{"formula": "NbHfO4", "sg": "Cmmm", "case": "using the NbTiO4 cell parameters", "xc": "MACE-MPA-0 (machine-learned potential)", "remark": "without LO-TO splitting", "highest zone-center phonon frequency [cm-1]": 768}
{"formula": "ordered MoSe1.25S0.75", "sg": "Cm", "case": "+0.5% [010] uniaxial strain", "xc": "rev-vdW-DF2", "remark": "doubtful", "mean electron effective mass [m_e]": 0.65}
{"formula": "hcp Sr", "xc": "CHGNet 0.3.0 (machine-learned potential)", "remark": "without LO-TO splitting", "highest zone-center phonon frequency [cm-1]": 87}
{"formula": "Mo2RhNiAl4", "sg": "R-3m", "case": "at 4 gigapascals", "xc": "GGA-PBE", "volume [Å³/atom]": 13.8}
{"formula": "Ta2Nb2Si3Ge", "sg": "Pm", "xc": "PET-OMAD-S (machine-learned potential)", "formation energy [eV/atom]": -0.37}
{"formula": "WO3", "sg": "Cmcm", "case": "-3% [100] uniaxial strain", "measured": "unstrained WO3 (phase not stated): band gap 2.8 eV (orthorhombic)", "xc": "PW91", "theoretical band gap [eV]": 1.42}
{"formula": "Bi6TeSe5", "sg": "P3m1", "case": "under biaxial strain of +2% in the (0001) plane, other dimensions fixed", "xc": "PBE+D3(BJ)", "energy relative to the unstrained cell [meV/atom]": 7.654, "mean in-plane stress, positive in tension [GPa]": 1.991}
{"formula": "Ni2Cu3Al3", "sg": "P-6m2", "xc": "EAM (force field)", "shear modulus (Hill average) [GPa]": 19.86, "Young's modulus (Hill average) [GPa]": 56.02, "elastic constant C11 [GPa]": 143.2, "elastic constant C12 [GPa]": 117.0, "elastic constant C13 [GPa]": 63.90, "elastic constant C33 [GPa]": 165.3}
{"formula": "C40 NbSi2", "sg": "P6422", "measured": "C44 145.3 GPa (single crystal, resonant ultrasound spectroscopy)", "xc": "PET-OMat-S (machine-learned potential)", "elastic constant C44 [GPa]": 117.0}
{"formula": "RbAgI2", "sg": "P-3m1", "xc": "r²SCAN", "lowest optical phonon at the zone centre (negative if imaginary) [cm⁻¹]": 39.57}
{"formula": "Cd3SSeTe", "sg": "P3m1", "xc": "GGA-PBE", "remark": "doubtful", "shear modulus (Hill average) [GPa]": 13.01, "Young's modulus (Hill average) [GPa]": 35.43, "elastic constant C11 [GPa]": 63.02, "elastic constant C12 [GPa]": 35.80, "elastic constant C13 [GPa]": 29.04, "elastic constant C33 [GPa]": 70.51}
{"formula": "CuAlSSe", "sg": "R3m", "xc": "PET-MAD-S 1.6 (machine-learned potential)", "shear modulus (Hill average) [GPa]": 28.62, "Young's modulus (Hill average) [GPa]": 74.13, "elastic constant C11 [GPa]": 131.0, "elastic constant C12 [GPa]": 58.40, "elastic constant C13 [GPa]": 23.99, "elastic constant C33 [GPa]": 89.23}